formula & symmetry & system & functional & remark & result & experimental value \\
\hline
ordered Ga$_{0.4}$Al$_{0.6}$P & I$\bar{4}$m2 & constrained to the Ga$_{2}$Al$_{3}$As$_{5}$ lattice & DFT-PBE & - & calculated band gap 1.33 eV & - \\
ScCd$_{4}$ & I4/m & - & DFT-PBEsol & - & total density of states (TDOS) at E$_{F}$ 0.522 states/eV per atom & - \\
Ba$_{2}$LaNbO$_{6}$ & C2/m & -2.4% biaxial strain parallel to (001) & DFT-r2SCAN & - & calculated band gap 3.55 eV & - \\
ordered Si$_{0.25}$Ge$_{0.75}$ & P$\bar{6}$m2 & ε = +2% along [1$\bar{1}$00], all other strain components zero & MACE-MPA-0 (machine-learned potential) & - & strain-induced change in total energy 3.848 meV atom⁻¹; stress along the uniaxial loading direction (positive for tension) 2.663 GPa & - \\
LuScF$_{6}$ & P$\bar{3}$m1 & - & DFT-PBE & - & cell volume per atom 13.1 Å^3/atom & - \\
Sr2TiSnO6 & P4/mmm & - & DFT-r2SCAN & - & calculated band gap 2.33 eV & - \\
SnHfSSe3 & P3m1 & - & PET-MAD-S 1.6+D3(BJ) (machine-learned potential) & - & isotropic shear modulus μ (Hill approximation) 21.36 GPa; isotropic Young's modulus in the Voigt–Reuss–Hill (VRH) scheme 53.68 GPa; C$_{11}$ 117.8 GPa; C$_{12}$ 31.02 GPa; C$_{13}$ 11.05 GPa; C$_{33}$ 40.42 GPa & - \\
ZrCo$_{4}$Ga$_{8}$ & I4/mmm & - & DFT-PBE & - & largest atomic spin magnetic moment 0.000 μB & - \\
SmMn$_{2}$Si$_{2}$ & I4/mmm & - & DFT-r2SCAN & - & average DOS within approximately ±0.2 eV of the Fermi level 1.317 states/eV per atom; spin polarization near the Fermi level 37.37 %; largest atomic spin magnetic moment 5.372 μB & - \\
WO3 & Cmcm & -3% uniaxial strain along [100], other dimensions held & DFT-PBE & - & maximum first-shell bond length around oxygen 1.899 Å & - \\
tin antimonide (SnSb) & P6/mmm & P = 3 GPa & DFT (LDA) & without LO-TO splitting & maximum zone-center phonon frequency (no LO-TO splitting) 150 cm⁻¹ & - \\
L12 PtFe$_{3}$ & - & - & DFT-r2SCAN & - & cell volume per atom 13.1 Å^3/atom & volume 14.49 Å³/atom (diffraction) \\
CGSe (CuGaSe$_{2}$) & Pmn2$_{1}$ & +2% biaxial strain parallel to (100) & DFT-PBEsol & - & cell volume per atom 22.7 Å^3/atom & unstrained CuGaSe2 (I-42d): volume 21.76 Å³/atom (293 K, diffraction) \\
manganese monosulfide (MnS) & Cmc2$_{1}$ & - & DFT-PBEsol & - & maximum first-shell bond length around sulfur 2.332 Å & - \\
ordered Hf$_{0.5}$Zr$_{0.5}$O$_{2}$ & P$\bar{4}$m2 & - & DFT-PBEsol & - & heat of formation -3.56 eV/atom & - \\
SrPbZr$_{2}$O$_{6}$ & Pmm2 & - & DFT-HSE06 & - & calculated direct band gap 4.875 eV & - \\
ordered W$_{0.25}$Mo$_{0.75}$S$_{2}$ & - & 2D sheet, uniaxial Δa/a$_{0}$ = +4.5%, with a the shortest lattice vector & GFN1-xTB (tight binding) & - & calculated band gap 1.15 eV & - \\
lead zirconium oxide (PbZrO$_{3}$) & Amm2 & +1.6% biaxial strain parallel to (001) & DFT-r2SCAN & - & conduction-band effective mass 0.35 m_0 & - \\
ordered Ge$_{0.125}$Si$_{0.875}$ & Amm2 & - & DFT-r2SCAN & - & cell volume per atom 20.4 Å^3/atom & - \\
CoNi$_{3}$Si$_{8}$ & Pmmm & P = 10 GPa & DFT-PBEsol & doubtful & average DOS within approximately ±0.4 eV of the Fermi level 0.158 states/eV per atom & - \\
ordered Ta$_{0.5}$Nb$_{0.5}$C & C2/m & uniaxially strained by -1.6% along [001] & DFT-r2SCAN & - & average DOS within approximately ±0.2 eV of the Fermi level 0.340 states/eV per atom; strain-induced change in total energy 4.476 meV atom⁻¹; stress along the uniaxial loading direction (positive for tension) -8.034 GPa & - \\
Cu$_{4}$Mg$_{4}$AsP$_{3}$ & P$\bar{4}$3m & - & DFT-r2SCAN & - & conduction-band effective mass 0.37 m_0 & - \\
Bi$_{3}$SbS$_{6}$ & R3m & - & PBE+D3(BJ) & - & m$_{h}$* (harmonic average over directions) 0.344 m_0 & - \\
Mo$_{2}$Co$_{2}$NiSi$_{4}$ & P3m1 & -3% biaxial strain parallel to (0001) & DFT-PBEsol & - & a 3.634 Å; c-axis lattice parameter 10.24 Å; mass density 6.818 g/cm^3; average nearest-neighbor distance ⟨d$_{NN}$⟩ 2.286 Å; shortest Si–neighbor distance in the first coordination shell 2.239 Å; maximum first-shell bond length around silicon 2.825 Å & - \\